CuAu-ordered Al0.5Ga0.5N in No. 115 | r2SCAN | elastic Debye temperature θ_D 745.5 K
Cr in Im-3m, (110) surface, 10.1 Å film | MACE-MPA-0 (machine-learned potential) | surface formation energy 3.1 J/m2; vs experimental value: Cr (bcc, Im-3m): mean surface energy = 2.2 J/m²
ordered Ge0.75Si0.25 in No. 8 | PBE | lattice parameter along the a axis 13.31 angstrom | unit-cell edge length b 4.021 angstrom | length of lattice vector c 11.34 angstrom
NaLi3Ta2Nb2O12 in No. 8 | PBE | volume per atom 15 Å³/atom
2H-cadmium iodide | PBEsol+D3(BJ) | directional harmonic mean hole mass ⟨1/m_h*⟩⁻¹ 0.605 m₀
zirconium trichloride (ZrCl3) in No. 193, point defect Ti_Zr, 16.7% Ti-doped | PBE+D3(BJ) (remark: doubtful) | mean density of states in a window of roughly ±0.4 eV centred on E_F 0.270 states/eV per atom | net spin magnetisation per cell 0.572 Bohr magnetons | maximum site-projected spin moment 0.511 Bohr magnetons
LiTaO3 in Cmcm, (100) surface, 13.2 Å film | LDA | computed band-gap energy 3.5 eV; vs experimental value: bulk LiTaO3 (R3c): band gap = 4.8 eV (powder, UV-vis diffuse reflectance)
(010)-oriented InGaAlAs3 surface in No. 44, slab thickness = 4.2 Å | PBEsol (remark: doubtful: it includes the strain energy of another functional's geometry) | surface formation energy 0.6 J/m2
(10-11)-oriented BaCd2P2 surface in No. 164, slab thickness = 10.3 Å | PBE | ionization potential 3.7 eV
ordered Ge0.5Si0.5O2 in No. 14, point defect V_O^× (next to 1 Ge and 2 Si), periodic cell with 36 atoms | PBE0@PBE | computed largest energy gap near the Fermi level 4.720 eV | computed E_LUMO − E_HOMO 4.720 eV
(10-10)-oriented IrCuAl2 surface in No. 186, slab thickness = 3.6 Å | PBEsol | mean NN distance 2.417 angstrom | slab thickness between the outermost nuclei 2.579 angstrom | closest atom–atom distance 2.376 angstrom
(001)-oriented ordered Hf0.5Ti0.5O2 surface in No. 12, slab thickness = 12.9 Å | MACE-MPA-0 (machine-learned potential) | surface formation energy 0.4 J/m2
Bi2Sb2SeTe5 in No. 6, two-dimensional structure, 2 monolayers | HSE06@PBE | computed smallest direct gap 0.744 eV
ordered GeS0.5Se0.5 in No. 26, two-dimensional structure, 3 monolayers | rev-vdW-DF2 (remark: doubtful) | ionization potential 4.6 eV; vs experimental value: GeS0.5Se0.5 (alloy, Pnma): ionisation energy = 5.6 eV (XPS)
TiNbAlC in No. 187, with +0.5% equibiaxial strain applied parallel to (0001) | LDA | mean density of states in a window of roughly ±0.4 eV centred on E_F 0.352 states/eV per atom
Sn2CGe in P3m1, Bi substituting for Ge, 1 in 9 | r2SCAN | mean density of states in a window of roughly ±0.4 eV centred on E_F 0.241 states/eV per atom
Bi3SbTe6 in Pm | LDA (remark: doubtful: the gap is so narrow that the bands may be inverted) | CBM effective mass 0.09 m₀
(0001)-oriented Mn3Sn surface in No. 194, slab thickness = 8.5 Å | LDA | mean density of states in a window of roughly ±0.2 eV centred on E_F 1.118 states/eV per atom | spin polarization ratio near the Fermi energy -7.73 % | maximum site-projected spin moment 3.200 Bohr magnetons
rock-salt HfC in Fm-3m, (001) surface, 9.2 Å film | WC (remark: doubtful: it includes the strain energy of another functional's geometry) | surface formation energy 2.0 J/m2; vs experimental value: HfC (phase not stated): mean surface energy = 1.825 J/m² (1773 K, multiphase equilibrium)
Ba3P4 in No. 43 | HSE06@PBE | computed smallest direct gap 1.081 eV
HfZrTi2N4 in No. 10, point defect Pb_Hf, 1 of 4 replaced | PBE | lattice parameter along the a axis 5.448 angstrom | unit-cell edge length b 3.177 angstrom | length of lattice vector c 5.461 angstrom | mean dopant-site bond length (CN = 6) 2.441 angstrom | volume change per atom 3.112 %
Si5C in I-4m2, (100) surface, 3.6 Å film, hydrogen-capped | r2SCAN | ionization potential 4.5 eV
ordered Hf0.75Ti0.25O2 in No. 42, point defect La_Hf (8-fold site), 1 of 6 replaced | PBE | maximum site-projected spin moment 0.196 Bohr magnetons
SnMgO2 in P21/m, (010) surface, 3.5 Å film | PBEsol | mean NN distance 2.003 angstrom | slab thickness between the outermost nuclei 1.825 angstrom | closest atom–atom distance 1.961 angstrom